Calculated properties

When C5FeO5 [C2/c] (+1% biaxial strain in the (001) plane) is calculated with GW (G0W0 from r²SCAN), the theoretical bandgap energy is 6.38 eV.
We ran WC on cubic PbAuAs [P2_13, no. 198] and found that its theoretical bandgap energy is 0.00 eV.
When tetragonal PbGe9 [I-4m2, no. 119] is calculated with r²SCAN, the atomic volume is 24.5 A^3/atom.
We ran PBEsol on tetragonal RuPdSi2 [P4mm, no. 99] and found that its softest optical mode frequency at q = 0 (negative if unstable) is 137.4 cm^-1, its reflectance at 589 nm is 51.37 %, its n at 589 nm is 3.781, its k at 589 nm is 2.871, its n at 193 nm is 2.164 and its k at 193 nm is 2.397.
We ran DD-r²SCANH on Sr2ZnF6 [I4/mmm] and found that its theoretical bandgap energy is 9.67 eV.
When NdSH [P4/nmm] is calculated with revM06, the net spin moment is 1.00 Bohr magnetons per atom.
We ran PBEsol on N-Nb2O5 [C2/m] (-1% biaxial strain in the (001) plane) and found that its electron effective mass m* is 0.66 m0. Experiment gives Nb2O5 (α) an electron mass of 4 m_e (oxygen-deficient, n-type, Seebeck effect).
We ran r²SCAN on α-zinc pyrovanadate and found that its atomic volume is 13.2 A^3/atom. When Zn2V2O7 (C2/m) is measured, the volume is 12.71 Å³/atom (diffraction).
When monoclinic Bi3Au3Te5Se [Cm, no. 8] is calculated with PET-OMAD-S (machine-learned potential) (remark: doubtful: the cells may differ in a second way, such as a distortion that only some of them made, so their differences needn't come from the stated change), the B0 is 34 GPa.
We ran rVV10 on monoclinic carbon dioxide [C2/c, no. 15] (at p = 1.5 GPa) and found that its atomic volume is 13.3 A^3/atom. As measured, CO2 (Pa-3) at ambient pressure has a volume of 14.82 Å³/atom (150 K, diffraction).
When tetragonal Zn7Ba2Ge [P-4m2, no. 115] is calculated with optPBE-vdW, the density of states N(E) averaged over approximately EF ± 0.2 eV is 0.725 states/eV per atom.
We ran HSE06 on Au5Al3 [P4/mmm] and found that its formation energy is -0.33 eV/atom.
When tetragonal Co5Mn4 [I4/mmm, no. 139] is calculated with r²SCAN (remark: doubtful), the atomic volume is 12.2 A^3/atom.
We ran HSE06 on K2AuCuSe2 [C2/m] (+0.75% biaxial strain in the (010) plane) and found that its theoretical minimum direct energy gap is 2.442 eV, its E(ε) − E(0) is 1.278 meV atom⁻¹ and its mean in-plane stress σ∥ (positive = tensile) is 0.413 GPa.
When tetragonal GaFeV2N [P4/mmm, no. 123] is calculated with PET-OMat-S (machine-learned potential), the formation energy is -0.52 eV/atom.
We ran r²SCAN on triclinic C2H9N5O7 [P-1, no. 2] (remark: doubtful: it includes the strain energy of another functional's geometry) and found that its formation energy is -0.26 eV/atom.